HSE06 predicts that a neutral vacant molybdenum site in molybdenum tribromide (Pmmn) (32-atom cell) (remark: doubtful) has a calculated widest gap near the Fermi level of 0.667 eV.
HSE06 predicts that a silicon-on-gallium substitution in GaAl2As2Sb (Imm2) (1 in 9) has a calculated widest gap near the Fermi level of 1.285 eV and a calculated gap between filled and empty levels of 0.000 eV.
r2SCAN+D3(BJ) predicts that a neutral vacant iodine site in silver tetraiodomercurate (I-4) (35-atom cell) has a calculated widest gap near the Fermi level of 0.921 eV and a calculated gap between filled and empty levels of 0.094 eV. In experiments on Ag2HgI4 (I-4), the band gap is 2.45 eV (nanostructure, diffuse reflectance).
r2SCAN predicts that Ni substituting for Ta in wolframite-type ScTaO4 (P2/c) (1 in 4) has a calculated widest gap near the Fermi level of 2.401 eV and a calculated gap between filled and empty levels of 0.000 eV.